{"compound": "Rb2NiF6", "space_group": "Fm-3m, #225", "system": "+2% (001) biaxial strain", "method": "DFT (PBEsol)", "E(ε) − E(0) [meV atom⁻¹]": 0.704, "average in-plane stress (tensile positive) [GPa]": 0.650}
{"compound": "Sc2Al3BN6", "space_group": "Cm, #8", "method": "SevenNet-0 (machine-learned potential)", "formation energy from the elements [eV atom⁻¹]": -1.29}
{"compound": "HfW2Ti5C8", "space_group": "C2/m, #12", "system": "strained +2.25% in shear between [010] and [001]", "method": "DFT (PBE)", "DOS within ~0.4 eV of E_F [states/eV per atom]": 0.277, "E(ε) − E(0) [meV atom⁻¹]": 3.414, "shear component of the stress tensor [GPa]": 4.607}
{"compound": "TiMoN2", "space_group": "P-3m1, #164", "system": "+0.5% (0001) biaxial strain", "method": "DFT (r2SCAN)", "computed band-gap energy [eV]": 0.00}
{"compound": "ZrCuSi2", "space_group": "P4/nmm, #129", "system": "-3% biaxial strain parallel to (001), zero out-of-plane strain", "method": "PET-MAD-S 1.6 (machine-learned potential)", "remark": "without LO-TO splitting", "highest-frequency Γ mode without LO–TO splitting [cm^-1]": 404}
{"compound": "Fe2MnNi", "space_group": "P4/mmm, #123", "method": "DFT (PBEsol)", "remark": "doubtful", "formation energy from the elements [eV atom⁻¹]": -0.03}
{"compound": "PtIn2", "space_group": "Fm-3m", "method": "DFT (PBE)", "DOS within ~0.2 eV of E_F [states/eV per atom]": 0.397, "average electron speed at the Fermi level [10⁵ m/s]": 10.94}
{"compound": "Pb3Zr2S7", "space_group": "I4/mmm", "method": "SevenNet-0 (machine-learned potential)", "formation energy from the elements [eV atom⁻¹]": -0.88}
{"compound": "HfZrSi2Se8", "space_group": "Pmm2", "system": "at 7.5 GPa", "method": "HSE03", "computed band-gap energy [eV]": 0.00}
{"compound": "LaFeAl2O6", "space_group": "P4/mmm, #123", "method": "MACE-MPA-0 (machine-learned potential)", "minimum optical phonon frequency ω_min at the Γ point (imaginary modes negative) [cm^-1]": -237.5}
{"compound": "TiS3", "space_group": "P2_1/m, #11", "method": "GW (G0W0@PBE)", "remark": "doubtful: the step to a band edge, which was taken from another method's bands, may not hold here", "computed lowest direct bandgap [eV]": 0.990, "observed": "band gap = 0.9 eV (77 K, photocurrent spectroscopy)"}
{"compound": "TiWAl6", "space_group": "Cmmm, #65", "method": "WC", "DOS within ~0.2 eV of E_F [states/eV per atom]": 0.245}
{"compound": "fluorite-type Al2Cu", "method": "PET-OMat-S (machine-learned potential)", "V/N [Å^3/atom]": 16.0, "observed": "Al2Cu (I4/mcm): volume = 14.96 Å³/atom (diffraction)"}
{"compound": "AlTiO3", "space_group": "P3m1", "method": "DFT (LDA)", "remark": "doubtful", "DOS within ~0.2 eV of E_F [states/eV per atom]": 0.281, "electron spin polarization in an energy window around E_F [%]": 54.45}
{"compound": "La2AuPb3Si3", "space_group": "Amm2, #38", "system": "P = 1 GPa", "method": "DFT (PBE)", "DOS within ~0.2 eV of E_F [states/eV per atom]": 0.574}
{"compound": "trigonal Te", "method": "DFT (LDA)", "V/N [Å^3/atom]": 32.1, "observed": "volume = 34.00 Å³/atom (diffraction)"}
{"compound": "BaPbHfZrO6", "space_group": "Pmmm, #47", "system": "+3% biaxial strain parallel to (001), zero out-of-plane strain", "method": "PET-OMat-S (machine-learned potential)", "E(ε) − E(0) [meV atom⁻¹]": 28.30, "average in-plane stress (tensile positive) [GPa]": 9.496}
{"compound": "InGa3B4O12", "space_group": "R32, #155", "system": "-2.4% biaxial strain parallel to (0001), zero out-of-plane strain", "method": "DFT (PBE)", "remark": "doubtful", "E(ε) − E(0) [meV atom⁻¹]": 20.02}
{"compound": "tetragonal CaTiO3", "space_group": "I4/mcm, #140", "system": "+1.2% (001) biaxial strain", "method": "DFT (PBE)", "computed lowest direct bandgap [eV]": 2.178, "observed": "unstrained CaTiO3 (orthorhombic perovskite, Pnma): smallest direct gap = 3.5 eV (Gamma-Gamma, approximate)"}
{"compound": "GeSi2", "space_group": "I-4m2, #119", "system": "-0.5% (001) biaxial strain", "method": "MACE-MPA-0 (machine-learned potential)", "remark": "without LO-TO splitting", "highest-frequency Γ mode without LO–TO splitting [cm^-1]": 396}
{"compound": "CaCoMnO4", "space_group": "Pnma, #62", "method": "PBE+U", "V/N [Å^3/atom]": 10.8}
{"compound": "Hf3TiO8", "space_group": "P-4m2, #115", "system": "P = 12 GPa", "method": "mBJ", "computed lowest direct bandgap [eV]": 3.470}
{"compound": "NbZr2SiO8", "space_group": "P-4m2, #115", "system": "in the unit cell of NbZr2TiO8", "method": "DFT (PBE)", "average nearest-neighbor distance ⟨d_NN⟩ [angstrom]": 1.998, "avg. NN distance at the Si site (4 neighbors) [angstrom]": 1.953}
{"compound": "Pd4Ni2Ge3", "space_group": "Amm2", "method": "PET-OMat-S (machine-learned potential)", "V/N [Å^3/atom]": 14.4}
{"compound": "Co3Pt", "space_group": "Pm-3m", "system": "at 20 GPa", "method": "DFT (LDA)", "computed band-gap energy [eV]": 0.00}
{"compound": "Be3Hg2ZnTe6", "space_group": "P3m1, #156", "method": "PET-MAD-S 1.6 (machine-learned potential)", "V/N [Å^3/atom]": 27.7}
{"compound": "K4HfCO6", "space_group": "Imm2", "method": "CHGNet 0.3.0 (machine-learned potential)", "bulk modulus [GPa]": 35}
{"compound": "hcp Hf", "space_group": "P6_3/mmc, #194", "system": "+1.5% (10-10) biaxial strain", "method": "DFT (PBEsol)", "DOS within ~0.2 eV of E_F [states/eV per atom]": 0.832, "average electron speed at the Fermi level [10⁵ m/s]": 3.771, "E(ε) − E(0) [meV atom⁻¹]": 6.844, "average in-plane stress (tensile positive) [GPa]": 3.251}
{"compound": "TiSiC2", "space_group": "P6_3mc, #186", "system": "P = 4 GPa", "method": "HSEsol", "computed lowest direct bandgap [eV]": 1.611}
{"compound": "Nb7V", "space_group": "P2/m, #10", "system": "under uniaxial strain of +2.4% in the [010] direction", "method": "GFN1-xTB (tight binding)", "E(ε) − E(0) [meV atom⁻¹]": 4.224, "uniaxial stress (+ tensile, − compressive) [GPa]": 2.743}
{"compound": "CaSnO2", "space_group": "P4mm", "method": "SCAN", "orientationally averaged effective hole mass (harmonic average) [m_0]": 1.086}
{"compound": "CuGaO2", "space_group": "R3m, #160", "system": "+1.5% (0001) biaxial strain", "method": "DFT (PBEsol)", "DOS within ~0.2 eV of E_F [states/eV per atom]": 0.356, "average electron speed at the Fermi level [10⁵ m/s]": 1.909, "E(ε) − E(0) [meV atom⁻¹]": 3.746, "average in-plane stress (tensile positive) [GPa]": 3.679}